Simulation summary

Task: estimate the GGA-PBEsol result for Co2SnSi2 (space group P-3m1).
Answer: bulk modulus B 161 GPa

Task: estimate the revTPSS result for trigonal Se6SnTaTi (space group P3m1) (+2% equibiaxial strain in (10-10), other strain components zero).
Answer: density of states N(E) averaged over approximately E_F ± 0.2 eV 0.352 states/eV per atom

Q: What does r²SCAN give for La2Y3Ta2O12 (space group C2/m)?
A: The mass density is 6.748 g/cm3, the average nearest-neighbor distance ⟨d_NN⟩ is 2.158 angstrom, the lattice parameter along the a axis is 12.55 angstrom, the b-axis length is 5.963 angstrom, the cell length c is 7.537 angstrom and the cell angle beta (conventional cell) is 106.6 degrees.

Q: What does GGA-PBEsol give for triclinic ordered ZnSi0.75Ge0.25N2 (space group P1)?
A: The calculated direct band gap is 3.094 eV.

Task: estimate the r²SCAN result for orthorhombic Ag5Au (space group Pmmm).
Answer: mass density 11.77 g/cm3, average nearest-neighbor distance ⟨d_NN⟩ 2.868 angstrom, lattice parameter along the a axis 2.868 angstrom, b-axis length 4.146 angstrom, cell length c 8.732 angstrom and average of the 12 shortest interatomic distances from the Au site 2.908 angstrom

Q: What does LDA give for tetragonal Al2GaZr (space group I4/mmm) (at 10 gigapascals)?
A: The lowest zone-center optical phonon frequency (negative if imaginary) is 78.16 cm-1.

Q: What does AM05 give for rhombohedral O4Sc2Zn (space group R3m) (at 4 gigapascals)?
A: The average volume per atom is 11.9 A^3/atom.

Q: What does GGA-PBEsol give for triclinic AgAl5 (space group P1) (at the lattice parameters of MgAl5)?
A: The orientationally averaged unscreened plasma frequency is 9.578 eV and the ρ_0λ averaged over transport directions is 6.804 10⁻¹⁶ Ω m².

Task: estimate the BEEF-vdW result for Mg3P2 (space group P-3m1).
Answer: Debye temperature from elastic constants 428.9 K

Experiment gives Ga2Se3 (α, sphalerite, F-43m) a smallest direct gap of 2.1 eV.
Task: estimate the HSE result for orthorhombic Ga2Se3 (space group Pnma).
Answer: calculated direct band gap 2.094 eV

Measurements on unstrained In2O3 (R-3c) find a volume of 12.61 Å³/atom (diffraction).
Task: estimate the GGA-PBEsol result for monoclinic In2O3 (space group C2/m) (uniaxially strained by +3% along [100]).
Answer: average volume per atom 12.4 A^3/atom

Q: What does GGA-PBEsol give for MgBe2N2 (space group P-3m1)?
A: The Hill-averaged shear modulus G_H is 174.2 GPa, the Hill Young's modulus E_H is 401.7 GPa, the elastic stiffness coefficient c11 is 450.2 GPa, the elastic stiffness coefficient c12 is 70.44 GPa and the elastic stiffness coefficient c13 is 68.47 GPa.

Task: estimate the r2SCAN+D3(BJ) result for monoclinic Al2Te3 (space group Cc).
Answer: lowest zone-center optical phonon frequency (negative if imaginary) 46.15 cm-1, average ε_∞ 7.266 and directionally averaged long-wavelength refractive index 2.696

Q: What does r²SCAN give for tetragonal Ga6InZn (space group P4/mmm)?
A: The average volume per atom is 18.5 A^3/atom.

Q: What does GAM give for B3N2P (space group I-4m2)?
A: The Hill-averaged shear modulus G_H is 256.1 GPa, the Hill Young's modulus E_H is 574.5 GPa, the elastic stiffness coefficient c11 is 577.4 GPa, the elastic stiffness coefficient c12 is 37.91 GPa and the elastic stiffness coefficient c13 is 119.8 GPa.

Task: estimate the HSE result for trigonal MgO6TeZr (space group P312) (+3% equibiaxial strain in (11-20), other strain components zero).
Answer: calculated direct band gap 4.252 eV, E_strain 14.93 meV atom⁻¹ and average in-plane stress (tensile positive) 5.508 GPa